wurtzite zinc telluride, (10-10)-plane biaxial strain: -2.4%, cell clamped out of plane by DFT (PBEsol) → CBM effective mass 0.19 m_e [expt.: unstrained ZnTe (cubic, F-43m): electron mass 0.122 m_e]
Cs2BaZn2Se4 (C2/m) by DD-RSH-CAM → calculated Eg (direct) 3.402 eV
GaSeS (P-1) by HSE06+D3 (remark: doubtful) → calculated band gap 1.75 eV
LuVAsO (Pmma) by DFT (PBEsol) → net magnetic moment μ 0.00 μ_B/atom
D022 niobium trialuminide, -2% isotropic strain within the (110) plane by r2SCAN meta-GGA → volume 15.2 Å³ per atom
MoWCu2Rh2 (Imm2) by DFT (PBEsol) → E_form 0.19 eV/atom
Ni3Zn2Sn (P-3m1) by PET-OMat-S (machine-learned potential) → lowest optical-branch frequency at the BZ center (negative for an imaginary mode) 88.99 cm-1
NaZrPO5 (C2/c) by r2SCAN meta-GGA → absorption edge at α = 10 μm⁻¹ 5.181 eV, 589 nm reflectivity 8.350 %, index of refraction at 589 nm 1.813, absorption index k at 589 nm 0.000, index of refraction at 193 nm 1.636
BaTi2O5 (barium dititanate) (C2/m), at 4 GPa by r2SCAN meta-GGA → CBM effective mass 0.90 m_e
CdMgS2 (I-42d) by SCAN+rVV10 → CBM effective mass 0.24 m_e
Pb3O4 (red lead) (Pbam) by HSE06 hybrid DFT → volume 17.5 Å³ per atom [expt.: Pb3O4 (P42/mbc): volume 18.20 Å³/atom (293 K, diffraction)]
Hf2Ni2GaBi (P-4m2), using the Hf2Pt2GaBi cell parameters by BLYP (remark: doubtful: the gap is so narrow that the bands may be crossed or inverted) → calculated band gap 0.09 eV